Computed values

rhombohedral Sc2InAlN4 (R3m) by GGA-PBEsol (remark: doubtful) → average κ_L at 300 K 8.555 W/(m K), basal-plane (⊥ c) lattice thermal conductivity at T = 300 K 10.19 W/(m K), lattice thermal conductivity in the c direction at 300 K 5.289 W/(m K), average κ_L at 300 K (isotopically pure) 8.560 W/(m K)
tetragonal Cd2SeS (P-4m2), 3/3 superlattice by PET-OMat-S (machine-learned potential) (remark: doubtful: the k-mesh, or the interpolation on it, may be too coarse) → average κ_L at 300 K 8.009 W/(m K), lattice thermal conductivity in the c direction at 300 K 7.481 W/(m K), average κ_L at 300 K (isotopically pure) 8.220 W/(m K)
fluorite-type strontium dibromide by GGA-PBEsol → average κ_L at 300 K 1.589 W/(m K), average κ_L at 300 K (isotopically pure) 1.592 W/(m K)
trigonal Zn6SeO5 (P31m) by PET-MAD-S 1.6+D3(BJ) (machine-learned potential) → average κ_L at 300 K 9.767 W/(m K), basal-plane (⊥ c) lattice thermal conductivity at T = 300 K 9.595 W/(m K), lattice thermal conductivity in the c direction at 300 K 10.11 W/(m K), average κ_L at 300 K (isotopically pure) 10.18 W/(m K)
ScGa2N3 (Cmc21) by PET-OMAD-S+D3(BJ) (machine-learned potential) → average κ_L at 300 K 58.57 W/(m K), average κ_L at 300 K (isotopically pure) 61.80 W/(m K)
rhombohedral Al4PAs3 (R3m), pressure: 4 GPa by PET-OMAD-S (machine-learned potential) → average κ_L at 300 K 39.72 W/(m K), basal-plane (⊥ c) lattice thermal conductivity at T = 300 K 44.23 W/(m K), average κ_L at 300 K (isotopically pure) 39.72 W/(m K)
cubic mercury(II) telluride (F-43m) by GGA-PBEsol (remark: doubtful) → average κ_L at 300 K 2.280 W/(m K), average κ_L at 300 K (isotopically pure) 2.291 W/(m K); vs measured: thermal conductivity = 2.5 W/(m K) (300 K)
tetragonal AlGaN2 (P4/nmm), 2/2 superlattice by r²SCAN → average κ_L at 300 K 19.59 W/(m K), basal-plane (⊥ c) lattice thermal conductivity at T = 300 K 21.25 W/(m K), lattice thermal conductivity in the c direction at 300 K 16.26 W/(m K), average κ_L at 300 K (isotopically pure) 19.70 W/(m K)
tetragonal lanthanum orthovanadate by PET-OMat-S (machine-learned potential) → average κ_L at 300 K 6.328 W/(m K), basal-plane (⊥ c) lattice thermal conductivity at T = 300 K 5.231 W/(m K), lattice thermal conductivity in the c direction at 300 K 8.521 W/(m K), average κ_L at 300 K (isotopically pure) 6.336 W/(m K)
Cu2ZnSnS4 (I-4), +2.4% biaxial strain in the (001) plane by PET-OMat-S (machine-learned potential) → average κ_L at 300 K 5.644 W/(m K), basal-plane (⊥ c) lattice thermal conductivity at T = 300 K 5.751 W/(m K), lattice thermal conductivity in the c direction at 300 K 5.430 W/(m K), average κ_L at 300 K (isotopically pure) 5.680 W/(m K); vs measured: unstrained Cu2ZnSnS4 (I-4): thermal conductivity = 4.72 W/(m K) (300 K), thermal conductivity = 5.1 W/(m K) (single crystal, 295 K, 3-omega method)
rhombohedral BeZn4SeTe4 (R3m) by r²SCAN (remark: doubtful) → average κ_L at 300 K 11.01 W/(m K), lattice thermal conductivity in the c direction at 300 K 8.804 W/(m K), average κ_L at 300 K (isotopically pure) 11.45 W/(m K)
fluorite-type strontium dichloride (Fm-3m) by PET-MAD-S 1.6+D3(BJ) (machine-learned potential) → average κ_L at 300 K 3.029 W/(m K), average κ_L at 300 K (isotopically pure) 3.052 W/(m K); vs measured: thermal conductivity = 2.11 W/(m K) (ceramic, 300 K, hot-pressed, impure, corrected for 3 vol% TiO2 opacifier)
zinc blende ZnSe by r²SCAN (remark: doubtful) → average κ_L at 300 K 19.59 W/(m K), average κ_L at 300 K (isotopically pure) 20.80 W/(m K); vs measured: thermal conductivity = 17.31 W/(m K) (295 K, photopyroelectric diffusivity and effusivity)
B3 zinc monoxide by PET-OMat-S (machine-learned potential) → average κ_L at 300 K 54.44 W/(m K), average κ_L at 300 K (isotopically pure) 60.06 W/(m K); vs measured: ZnO (P63mc): thermal conductivity = 54 W/(m K) (300 K, handbook value)
zinc blende burnt lime by r²SCAN → average κ_L at 300 K 47.80 W/(m K), average κ_L at 300 K (isotopically pure) 49.27 W/(m K); vs measured: CaO (Fm-3m): thermal conductivity = 13.9 W/(m K) (ceramic, pore-free)
SnSi2 (I-4m2) by PET-OMAD-S (machine-learned potential) → average κ_L at 300 K 28.82 W/(m K), basal-plane (⊥ c) lattice thermal conductivity at T = 300 K 32.94 W/(m K), average κ_L at 300 K (isotopically pure) 31.45 W/(m K)